Calculated properties

1. B-Nb2O5 (C2/c), V substituting for Nb, 12.5% V: HSE06 calculated widest band gap in the vicinity of the Fermi level 3.807 eV, calculated energy of the lowest unoccupied state relative to the highest occupied state 3.807 eV; vs measured: Nb2O5 (phase not stated): band gap 3.4 eV (n-type)
2. YAB (YAl3B4O12) (#155), Ge_B center (site 1 of 2), 1/8 substitution: DD-RSH-CAM (remark: doubtful) calculated widest band gap in the vicinity of the Fermi level 4.285 eV; vs measured: undoped YAl3B4O12 (R32): optical gap 7.29 eV (vacuum-ultraviolet transmission cutoff)
3. Cu2SnBr6, Sn_Cu^0 center in a sheet, simulation box of 36 atoms: HSE06 calculated widest band gap in the vicinity of the Fermi level 2.223 eV, net magnetic moment of the simulation cell (spin only) 0.991 μ_B, maximum local spin moment 0.105 μ_B
4. In2Ga4AlSb7 (#44), H_i^0 center, simulation box of 28 atoms: HSE06 calculated widest band gap in the vicinity of the Fermi level 0.513 eV, calculated energy of the lowest unoccupied state relative to the highest occupied state 0.000 eV
5. double perovskite MgLa2GeO6, Sn_Mg center, 1/4 substitution: DD-r2SCANH (remark: doubtful) calculated widest band gap in the vicinity of the Fermi level 3.385 eV
6. chalcopyrite silver indium sulfide (#122), Pb_In center, 1/8 substitution: PBEsol calculated widest band gap in the vicinity of the Fermi level 0.281 eV, calculated energy of the lowest unoccupied state relative to the highest occupied state 0.000 eV; vs measured: undoped AgInS2 (chalcopyrite, I-42d): band gap 1.87 eV (300 K)
7. ZrSn3S8 (P3m1), Pb substituting for Sn (site 3 of 3), 16.7% Pb: SCAN+rVV10 calculated widest band gap in the vicinity of the Fermi level 0.805 eV, calculated energy of the lowest unoccupied state relative to the highest occupied state 0.805 eV
8. scheelite-type zirconium silicate, Ir_Zr center, 1/8 substitution: HSE06 (remark: doubtful) calculated widest band gap in the vicinity of the Fermi level 1.986 eV; vs measured: undoped ZrSiO4 (I41/amd): band gap 7.1 eV (estimate from synchrotron-excited luminescence spectra)
9. Tl2Se2O5 (#1): PBEsol calculated widest band gap in the vicinity of the Fermi level 2.955 eV, calculated energy of the lowest unoccupied state relative to the highest occupied state 2.955 eV
10. Cs2AgCuO4 (Amm2), neutral Cs vacancy (6-fold site), 32-atom cell: MS-PBEl calculated widest band gap in the vicinity of the Fermi level 1.385 eV, calculated energy of the lowest unoccupied state relative to the highest occupied state 0.000 eV
11. potassium lanthanum sulfide (KLaS2) (#166), Ti_La center, 1/7 substitution: HSE06 calculated widest band gap in the vicinity of the Fermi level 2.458 eV, calculated energy of the lowest unoccupied state relative to the highest occupied state 2.458 eV, net magnetic moment of the simulation cell (spin only) 1 μ_B, maximum local spin moment 0.917 μ_B; vs measured: KLaS2 (R-3m): band gap 3.82 eV (doped, band edge in photoluminescence excitation)
12. InGa5P2As4 (#25), P_As^0 center (site 3 of 4), simulation box of 24 atoms: HSE06 calculated widest band gap in the vicinity of the Fermi level 1.480 eV, calculated energy of the lowest unoccupied state relative to the highest occupied state 1.480 eV
13. CaAg2SnS4 (I-42m), neutral Ca interstitial, 32-atom cell: PBEsol calculated widest band gap in the vicinity of the Fermi level 0.797 eV, calculated energy of the lowest unoccupied state relative to the highest occupied state 0.797 eV
14. K4ZnBi2 (#20), Sb_Bi center, 1/8 substitution: HSE06 calculated widest band gap in the vicinity of the Fermi level 0.983 eV, calculated energy of the lowest unoccupied state relative to the highest occupied state 0.983 eV
15. KInO2 (#166), Al_In center, 1/7 substitution: HSE06 calculated widest band gap in the vicinity of the Fermi level 3.860 eV, calculated energy of the lowest unoccupied state relative to the highest occupied state 3.860 eV
16. Pt4S3Se5, sheet: HSE06 calculated widest band gap in the vicinity of the Fermi level 2.088 eV, calculated energy of the lowest unoccupied state relative to the highest occupied state 2.088 eV
17. AcOH (F-43m): B3LYP calculated widest band gap in the vicinity of the Fermi level 5.444 eV, calculated energy of the lowest unoccupied state relative to the highest occupied state 5.444 eV
18. K2NaInAs2 (#15), P_As center, 1/8 substitution: LDA calculated widest band gap in the vicinity of the Fermi level 0.548 eV, calculated energy of the lowest unoccupied state relative to the highest occupied state 0.548 eV
19. Ga5Al3P2As6 (#6), Cd_Ga center (site 5 of 5), 1/10 substitution: rev-vdW-DF2 calculated widest band gap in the vicinity of the Fermi level 0.833 eV, calculated energy of the lowest unoccupied state relative to the highest occupied state 0.000 eV
20. cinnabar (mercury sulfide), Te_Hg center, 1/12 substitution: HSE06+D3(BJ) calculated widest band gap in the vicinity of the Fermi level 1.335 eV, calculated energy of the lowest unoccupied state relative to the highest occupied state 1.335 eV; vs measured: undoped HgS (α (cinnabar, hexagonal), P3121): band gap 2.0 eV
21. FeAs2O (#26), V_O^0 center, simulation box of 32 atoms: HSE06 calculated widest band gap in the vicinity of the Fermi level 1.055 eV, calculated energy of the lowest unoccupied state relative to the highest occupied state 1.055 eV, net magnetic moment of the simulation cell (spin only) 0.000 μ_B, maximum local spin moment 3.421 μ_B
22. lead iron tantalate (Pb2FeTaO6) (#38), V_Pb^0 center, simulation box of 30 atoms: rMS-RPBEl (remark: not the ground state) calculated widest band gap in the vicinity of the Fermi level 0.331 eV, calculated energy of the lowest unoccupied state relative to the highest occupied state 0.331 eV
23. Ga2SeS (#166), As_S center, 1/8 substitution: LDA calculated widest band gap in the vicinity of the Fermi level 0.584 eV, calculated energy of the lowest unoccupied state relative to the highest occupied state 0.000 eV
24. TiSi4C5 (I-4), neutral Si-on-C antisite (next to 4 Si), 40-atom cell: PBEsol calculated widest band gap in the vicinity of the Fermi level 1.027 eV, calculated energy of the lowest unoccupied state relative to the highest occupied state 1.027 eV